Calculated properties

compound	space group	system	theory	remark	result	measured
ordered MnSe0.5Te0.5	No. 21	uniaxial [001] strain of +2%	MACE-MPA-0+D3(BJ) (machine-learned potential)	doubtful	volume per atom 28 Å³/atom	-
Co7 Fe8 Ni1	No. 123	biaxial ε∥ = -1%, (001) plane	MACE-MPA-0 (machine-learned potential)	-	strain energy per atom 1.828 meV atom⁻¹; mean in-plane stress (negative in compression) -2.455 GPa	-
Ni3Au4	Cm	no spin	WC	-	volume per atom 14 Å³/atom	-
ordered Sc0.25Al0.75N	No. 8	-	PET-OMat-S+D3(BJ) (machine-learned potential)	-	volume per atom 11 Å³/atom	-
ordered Mg0.5Cd0.5S0.25Se0.25Te0.5	No. 25	biaxial ε∥ = +0.5%, (001) plane	r2SCAN meta-GGA	doubtful	direction-averaged hole mass mh (harmonic mean) 0.372 m_e	-
Fe3S4	F-43m	-	r2SCAN meta-GGA	-	highest spin magnetic moment among all atomic sites 1.640 μ_B	Fe3S4 (Fd-3m): ordered moment 3 μB (for Fe, 10 K, neutron powder diffraction)
S6 Sr2 V1 Zr1	No. 164	-	SevenNet-0 (machine-learned potential)	-	C11 62.87 GPa; C12 35.58 GPa; C13 19.94 GPa; C33 84.48 GPa; C44 -10.25 GPa	-
Ba2 Cl1 N1	No. 166	-	DFT-LDA	-	volume per atom 26 Å³/atom	-